Computed values

Within SOGGA, Sc2SnSe4 in C2/m, No. 12 is found to have a volume of 25 Å³ per atom.

CaHgZn2Te4 in I-4 was studied in HSE06, where its volume equals 34 Å³ per atom.

AgGaTe2 in I-42d was studied in LDA, where its volume equals 29 Å³ per atom. Measurements on AgGaTe2 (I-42d) find a volume of 29.51 Å³/atom (diffraction).

PdNiCu4 in P4/mmm, No. 123 was studied in r2SCAN+rVV10, where its volume equals 12 Å³ per atom.

TaNbW2Mo8 in P-1, No. 2 was studied in r2SCAN+SOC, where its volume equals 16 Å³ per atom.

Within optB88-vdW, ScCuSe2 in P-421m is found to have a volume of 20 Å³ per atom.

Within PBEsol, Ba3TiS4O in R3m, No. 160 is found to have a volume of 28 Å³ per atom.

Within r2SCAN, RbC2O2 in C2/m, No. 12 (remark: doubtful: it relaxed to a cell whose proportions differ from the given one's by over 8%) is found to have a volume of 16 Å³ per atom.

rock-salt columbium carbide (+2% biaxial strain in the (110) plane) was studied in PBEsol, where its volume equals 11 Å³ per atom. As measured, unstrained NbC (Fm-3m) has a volume of 11.16 Å³/atom (diffraction).

B1 lithium chloride was studied in PET-OMAD-S (machine-learned potential), where its volume equals 16 Å³ per atom. Experiment gives LiCl (Fm-3m) a volume of 17.00 Å³/atom (diffraction).

Within PBEsol, ZnAgGaTe3 in Cm, No. 8 is found to have a volume of 29 Å³ per atom.

Within SevenNet-0+D3(BJ) (machine-learned potential), In2AlP2As in Cm, No. 8 (at 1 GPa) is found to have a volume of 24 Å³ per atom.